With MACE-MPA-0 (machine-learned potential), we obtain for costibite CoSbS (Pmn21) a volume of 17.1 Å³ per atom. Measurements on it find a volume of 17.15 Å³/atom (diffraction).
With DFT (PBEsol), we obtain for Ga2AgCuO4 (P2/m) a bulk modulus of 160 GPa.
With r2SCAN meta-GGA, we obtain for SnPb2S2Te (P-3m1) (under 2 GPa) a unit-cell parameter a of 4.269 Å, a c-axis length of 10.43 Å, a ρ of 7.314 g cm⁻³, an average nearest-neighbor distance ⟨dNN⟩ of 2.975 Å, a distance from tin to the closest atom in its first coordination shell of 2.912 Å and a longest Sn bond length in the first coordination shell of 2.912 Å.
Calculations on magnesium aluminium oxide spinel (Fd-3m) (+0.8% [110] uniaxial strain) with r2SCAN meta-GGA (remark: without LO-TO splitting) yield a maximum zone-center phonon frequency (no LO-TO splitting) of 772 cm^-1. Measurements on unstrained MgAl2O4 (cubic spinel, Fd-3m) find a highest zone-centre phonon of 782 cm⁻¹ (single crystal, Raman spectroscopy).
Calculations on InCd2SbO6 (R3) with TASK yield a theoretical direct band gap of 2.252 eV.
Calculations on SnCuO2 (P63/mmc) with DFT (PBEsol) yield a D(E) averaged from about 0.2 eV below to about 0.2 eV above EF of 0.459 states/eV per atom, a spin polarisation of the electronic states near the Fermi level of -49.65 %, a G_VRH of 41.09 GPa, a polycrystalline Young's modulus (Hill) of 112.3 GPa, an elastic constant C11 of 172.1 GPa and an elastic constant C12 of 114.7 GPa.
With SevenNet-0 (machine-learned potential), we obtain for Al4ZnNi (I41/amd) a bulk modulus of 84 GPa.
With DFT (PBEsol), we obtain for HfSc3Sb2C2 (P3m1) an enthalpy of formation of -0.82 eV atom⁻¹.
Calculations on GaMgPt2 (P4/mmm) with HSE06 hybrid DFT yield a lowest zone-center optical phonon frequency (negative if imaginary) of 64.92 cm^-1.
Calculations on Ga2In3AsSb4 (Imm2) with DFT (PBEsol) yield a G_VRH of 24.57 GPa, a polycrystalline Young's modulus (Hill) of 63.00 GPa, a ν (Hill average) of 0.282, an empirically predicted hardness HV of 3.710 GPa, a polycrystalline longitudinal elastic wave velocity vl of 3.791 km/s and a transverse elastic wave velocity in the polycrystal of 2.089 km/s.
Calculations on AgSr2 (Pnnm) (under 4 GPa) with AM05 yield a lowest zone-center optical phonon frequency (negative if imaginary) of 15.67 cm^-1.
With EAM (force field), we obtain for Ag3Co (I4/mmm) (remark: not the ground state) a bulk modulus of 126 GPa.
With mTASK, we obtain for InCu5 (C2/m) (+3% (001) biaxial strain) a theoretical band gap of 0.00 eV.
With MS0, we obtain for CuGaW2O6 (R3) a D(E) averaged from about 0.2 eV below to about 0.2 eV above EF of 0.513 states/eV per atom.
With HSE06 hybrid DFT, we obtain for InRh2Y2 (Immm) a D(E) averaged from about 0.2 eV below to about 0.2 eV above EF of 0.468 states/eV per atom.
Calculations on WTe3Se8 (R-3m) (under 4 GPa) with rVV10 yield a lowest zone-center optical phonon frequency (negative if imaginary) of 43.37 cm^-1.
Calculations on HfCo2Ge2 (I4/mmm) with LDA (VWN) yield a D(E) averaged from about 0.4 eV below to about 0.4 eV above EF of 0.703 states/eV per atom.
With MACE-MPA-0 (machine-learned potential), we obtain for V5RhAl2 (P-4m2) an elastic constant C44 of 47.86 GPa, a ν (Hill average) of 0.312, a polycrystalline longitudinal elastic wave velocity vl of 6.023 km/s, a transverse elastic wave velocity in the polycrystal of 3.147 km/s and an elastic-constant Debye temperature TD of 437.2 K.
With GLLB-SC, we obtain for GaNaAs (C2/m) (-2% (001) biaxial strain) a theoretical direct band gap of 1.160 eV.
With DFT-LDA, we obtain for ordered Sc0.5Al0.5N (C2/m) (remark: doubtful: it includes the strain energy of another functional's geometry) an enthalpy of formation of -1.85 eV atom⁻¹.
With MACE-MPA-0 (machine-learned potential), we obtain for Bi2Ba5OTe (P4/mmm) an elastic constant C44 of 12.33 GPa, a ν (Hill average) of 0.266, a polycrystalline longitudinal elastic wave velocity vl of 3.016 km/s, a transverse elastic wave velocity in the polycrystal of 1.704 km/s and an elastic-constant Debye temperature TD of 164.4 K.
With DFT (PBEsol), we obtain for Zn5AlV2 (C222) a net magnetization of 0.56 μ_B/atom.
With DFT (PBEsol), we obtain for RuLu2LiO6 (P21/c) a net magnetization of 0.30 μ_B/atom.
With DFT (PBEsol), we obtain for spinel zinc gallium oxide (Fd-3m) (-1.5% [110] uniaxial strain) a theoretical band gap of 2.49 eV.
With DFT-LDA, we obtain for rock-salt strontium monoxide (Fm-3m) (+1.6% (001) biaxial strain, out-of-plane dimension fixed) a theoretical direct band gap of 3.189 eV. Experiment gives SrO (Fm-3m) a smallest direct gap of 5.79 eV (at X, at an unstated temperature, by optical measurements, on a single crystal).
With r2SCAN meta-GGA, we obtain for Cu6MgAl (Fm-3m) (on the lattice of Pt6MgAl) a lowest zone-center optical phonon frequency (negative if imaginary) of 58.82 cm^-1.
Calculations on chi-Co3W (-2% (0001) biaxial strain) with DFT (PBEsol) yield a lowest zone-center optical phonon frequency (negative if imaginary) of 114.1 cm^-1.
With r2SCANh, we obtain for Pt3CoO6 (Cmmm) (under 4 GPa) (remark: not the ground state) a volume of 10.8 Å³ per atom.
Calculations on Zn3HgS2Se2 (P3m1) with DFT (PBEsol) yield a lowest zone-center optical phonon frequency (negative if imaginary) of 27.89 cm^-1.
Calculations on SrInGeH (P3m1) with HISS yield a theoretical direct band gap of 1.495 eV, a direction-averaged hole mass mh (harmonic mean) of 0.163 m₀, a G_VRH of 35.34 GPa, a polycrystalline Young's modulus (Hill) of 84.51 GPa, an elastic constant C11 of 125.5 GPa and an elastic constant C12 of 36.33 GPa.
Calculations on AlCu2Zr (P63/mmc) with MS0 (remark: doubtful: it includes the strain energy of another functional's geometry) yield an enthalpy of formation of -0.45 eV atom⁻¹.
With DFT (PBEsol), we obtain for MoTa4 (I4/m) a theoretical band gap of 0.00 eV.